Q: What does r²SCAN give for Sc$_{4}$PAs$_{3}$ (Cmmm) (+3% [010] uniaxial strain)?
A: The lowest optical phonon at the zone centre (negative if imaginary) is 114.4 cm⁻¹.

Q: What does PET-OMAD-S (machine-learned potential) give for HgMgO$_{2}$ (Pmmn)?
A: The lowest optical phonon at the zone centre (negative if imaginary) is 40.00 cm⁻¹.

Task: estimate the GGA-PBEsol result for Al2PSb (P3m1) (+3% biaxial strain in the (0001) plane) (remark: doubtful: the gap is so narrow that the bands may be crossed or inverted).
Answer: calculated band gap 0.07 eV

Task: estimate the GGA-PBEsol result for SrPdCd4 (F-43m).
Answer: density of states within about 0.2 eV of the Fermi level 0.096 states/eV per atom

Q: What does HSE give for CrB-type NiB?
A: The volume is 7.8 Å³/atom.
Measurements on it find a volume of 8.02 Å³/atom (diffraction).

Task: estimate the GGA-PBEsol result for Sn$_{3}$La$_{2}$SiSb$_{2}$ (Fmmm).
Answer: elastic Debye temperature 225.3 K

Q: What does GGA-PBEsol give for ZnCaLi$_{2}$Rb$_{2}$Se$_{4}$ (C222) (+1.12% shear, axes [010] and [001])?
A: The static dielectric constant is 10.8.

Q: What does HSE give for PbHgSe$_{2}$ (P$\bar{4}$m2)?
A: The calculated band gap is 0.76 eV.

Task: estimate the PET-OMat-S (machine-learned potential) result for Co$_{5}$Nb (P$\bar{6}$2m) (at the lattice parameters of MnCo$_{5}$).
Answer: lowest optical phonon at the zone centre (negative if imaginary) 171.7 cm⁻¹

Q: What does r²SCAN give for Ba2AuSb (Fm-3m)?
A: The volume is 35.3 Å³/atom.

Task: estimate the PET-OMat-S (machine-learned potential) result for PdCoMn$_{4}$Ta$_{6}$ (I4/mmm).
Answer: volume 14.8 Å³/atom

Q: What does PET-MAD-S 1.6 (machine-learned potential) give for L12 Rh$_{3}$Ti (-1.5% [111] uniaxial strain)?
A: The lowest optical phonon at the zone centre (negative if imaginary) is 167.9 cm⁻¹.

Task: estimate the EAM (force field) result for Al$_{9}$Mo$_{2}$Ti (Fmmm) (remark: doubtful: it relaxed to a cell whose proportions differ from the given one's by over 8%; without LO-TO splitting).
Answer: highest zone-center phonon 287 cm-1

Task: estimate the LDA+U result for cubic double perovskite TaErBa$_{2}$O$_{6}$.
Answer: magnetic moment 0.30 μB/atom

Task: estimate the PET-MAD-S 1.6 (machine-learned potential) result for Cu$_{5}$AuAg$_{2}$ (Cmmm).
Answer: bulk modulus 123 GPa

Task: estimate the HSE result for BaSrCa2Si2 (Pmn21).
Answer: volume 31.8 Å³/atom

Task: estimate the BEEF-vdW result for CdMgSeTe (R3m).
Answer: volume 32.1 Å³/atom

Q: What does GGA-PBEsol give for Mg$_{4}$Na$_{2}$Cs$_{2}$SbAs$_{3}$ (I4mm) ((001)-plane biaxial strain: -1.2%)?
A: The lowest optical phonon at the zone centre (negative if imaginary) is 53.06 cm⁻¹.

Task: estimate the GGA-PBEsol result for InAl2P3 (Imm2) (+2.4% biaxial strain in the (001) plane, other dimensions held).
Answer: mean distance to the nearest neighbour 2.425 Å, shortest distance from In to its first shell of neighbours 2.554 Å and longest distance from In to its first shell of neighbours 2.586 Å

Task: estimate the WC result for Al$_{2}$ZrHf$_{3}$ (P$\bar{3}$m1) (at the lattice parameters of Hf$_{3}$NbAl$_{2}$).
Answer: density of states within about 0.2 eV of the Fermi level 0.902 states/eV per atom

Task: estimate the GGA-PBEsol result for Hf$_{3}$Mg$_{2}$GeO$_{10}$ (Cm).
Answer: volume 12.6 Å³/atom

Q: What does HSE give for Zn$_{3}$V (Cmcm) (remark: doubtful: it includes the strain energy of another functional's geometry)?
A: The formation energy is 0.01 eV/atom.

Q: What does r²SCAN give for CdMg$_{4}$O$_{5}$ (I4/m)?
A: The density is 4.735 g/cm³, the mean distance to the nearest neighbour is 2.067 Å, the lattice constant a is 6.840 Å, the lattice constant c is 4.342 Å and the mean distance from the Cd site to its 6 nearest neighbours is 2.261 Å.

Task: estimate the GGA-PBEsol result for Sn$_{2}$LiNaBr$_{6}$ (R3).
Answer: lowest optical phonon at the zone centre (negative if imaginary) 39.58 cm⁻¹, mean electronic relative permittivity 4.844, long-wavelength refractive index (mean over directions) 2.201 and birefringence (extraordinary less ordinary index) 0.001

Q: What does GGA-PBEsol give for GaIn$_{3}$N$_{4}$ (P$\bar{4}$m2)?
A: The formation energy is -0.10 eV/atom.

Q: What does r²SCAN give for Ga$_{2}$InAuBa (Imm2)?
A: The electron-phonon coupling constant λ is 0.525 and the electrons' mean free path at 300 K is 7.348 nm.

Q: What does GGA-PBEsol give for AuCs$_{5}$Cl$_{4}$ (I4/mmm)?
A: The elastic Debye temperature is 119.5 K.

Task: estimate the MACE-MPA-0+D3(BJ) (machine-learned potential) result for In$_{2}$AgLiSe$_{3}$S (P1).
Answer: shear modulus (Hill average) 12.94 GPa, Young's modulus (Hill average) 35.29 GPa, highest zone-centre vibration of the computed cell 393.6 cm⁻¹, energy of mixing from LiAgIn2S4 and LiAgIn2Se4 in the I-4 structure 2.684 meV/atom, Poisson's ratio (Hill average) 0.363 and longitudinal speed of sound in a polycrystal 3.489 km/s

Q: What does GGA-PBEsol give for pyrite-type ZnO$_{2}$ ((001)-plane biaxial strain: -3%)?
A: The static dielectric constant is 10.6.

Task: estimate the rVV10 result for β-GaSe (P6$_{3}$/mmc) (-1.5% [1$\bar{1}$00] uniaxial strain).
Answer: lowest optical phonon at the zone centre (negative if imaginary) 17.18 cm⁻¹

Q: What does HSE give for LaSc (P4/nmm)?
A: The density of states within about 0.2 eV of the Fermi level is 1.417 states/eV per atom.

Q: What does GGA-PBEsol give for delafossite AgInO2 (R-3m) (remark: doubtful: it relaxed to a cell whose proportions differ from the given one's by over 8%)?
A: The shear modulus (Hill average) is 31.53 GPa, the Young's modulus (Hill average) is 87.21 GPa, the highest zone-centre vibration of the computed cell is 600.8 cm⁻¹ and the Poisson's ratio (Hill average) is 0.383.